Computed values

orthorhombic BaHgSnS4 (space group Ama2, orthorhombic) | HSE06 | calculated least direct gap 2.94 eV | calculated band gap with spin-orbit coupling 2.91 eV; vs lab value: band gap 2.77 eV (powder)
orthorhombic Ho2TeSe2 (space group Fddd, orthorhombic) | HSE06 (remark: 4f levels left out) | calculated least direct gap 1.33 eV | calculated band gap with spin-orbit coupling 1.19 eV
trigonal Lu2O2S (space group P-3m1, trigonal) | HSE06 | calculated least direct gap 4.20 eV | calculated band gap with spin-orbit coupling 4.07 eV | density 8.87 g/cm³ | energy above competing phases -88 meV/atom; vs lab value: optical gap 4.48 eV (at an unstated temperature, by diffuse reflectance, on a powder), band gap 4.48 eV (powder, diffuse reflectance), density 8.9 g/cm³
orthorhombic Cd3ZnO4 (space group Pmn2_1, orthorhombic) | HSE06 | calculated least direct gap 1.31 eV | calculated band gap with spin-orbit coupling 1.30 eV | density 6.42 g/cm³ | energy above competing phases 18 meV/atom; vs lab value: Cd3ZnO4 (alloy, Fm-3m): optical gap 2.8 eV
TlNbOBr4 (space group C2) | HSE06 | calculated least direct gap 2.10 eV | calculated band gap with spin-orbit coupling 1.72 eV
stannite CuZn2GaS4 | HSE06 | calculated least direct gap 2.63 eV
rhombohedral BiScTe3 (space group R3m, rhombohedral) | HSE06 | calculated least direct gap 1.45 eV | calculated band gap with spin-orbit coupling 0.00 eV
delta′-SrSiO3 (space group P2_1/c, monoclinic) | HSE06 | calculated least direct gap 6.61 eV
Ga2Te3 (space group Cc) | HSE06 | calculated least direct gap 1.33 eV | calculated band gap with spin-orbit coupling 1.07 eV; vs lab value: Ga2Te3 (F-43m): band gap 1.1 eV (298 K)
monoclinic FeSbTe (space group P2_1/c, monoclinic) | HSE06 | calculated least direct gap 1.06 eV | calculated band gap with spin-orbit coupling 0.74 eV
monoclinic InTaO4 | HSE06 | calculated least direct gap 5.50 eV
rhombohedral Ag2Bi4Te7 (space group R-3m, rhombohedral) | HSE06 | calculated least direct gap 0.24 eV | calculated band gap with spin-orbit coupling 0.00 eV
cubic In3AlAs4 (space group P-43m, cubic) | HSE06 | calculated least direct gap 1.04 eV | calculated band gap with spin-orbit coupling 0.92 eV
Na2O2 (space group P-62m) | r2SCAN+rVV10 | calculated least direct gap 2.93 eV
CaV2O6 (space group Pnma) | HSE06 | calculated least direct gap 4.13 eV
orthorhombic KLi2As (space group Pmmn, orthorhombic) | r2SCAN+rVV10 | calculated least direct gap 1.21 eV
monoclinic SrLaN2 (space group C2/m, monoclinic) | HSE06 | calculated least direct gap 0.11 eV | calculated band gap with spin-orbit coupling 0.11 eV | density 5.40 g/cm³ | energy above competing phases 49 meV/atom
defect chalcopyrite CdGa2Te4 (space group I-4) | HSE06 | calculated least direct gap 2.02 eV | calculated band gap with spin-orbit coupling 1.71 eV
trigonal K3Tl(SeO3)2 (space group P-3, trigonal) | HSE06 | calculated least direct gap 4.67 eV | calculated band gap with spin-orbit coupling 3.94 eV | density 3.98 g/cm³ | energy above competing phases 21 meV/atom
In2GeSe4 (space group I222) | HSE06 | calculated least direct gap 1.90 eV | calculated band gap with spin-orbit coupling 1.50 eV
monoclinic Ga2Se3 | HSE06 | calculated least direct gap 2.12 eV | calculated band gap with spin-orbit coupling 2.06 eV; vs lab value: band gap 1.98 eV (β, 300 K, electrical), band gap 1.98 eV (β, 300 K, indirect, optical absorption)
orthorhombic Pr2PtO4 (space group Cmce, orthorhombic) | HSE06 (remark: 4f levels left out) | calculated least direct gap 2.05 eV
wurtz-stannite Cu2CdSiS4 | HSE06 | calculated least direct gap 2.38 eV | calculated band gap with spin-orbit coupling 2.37 eV; vs lab value: band gap 2.45 eV (orthorhombic), band gap 2.45 eV (wurtz-stannite, 300 K, indirect)
rhombohedral K3Ag3As2 (space group R-3m, rhombohedral) | HSE06 | calculated least direct gap 1.64 eV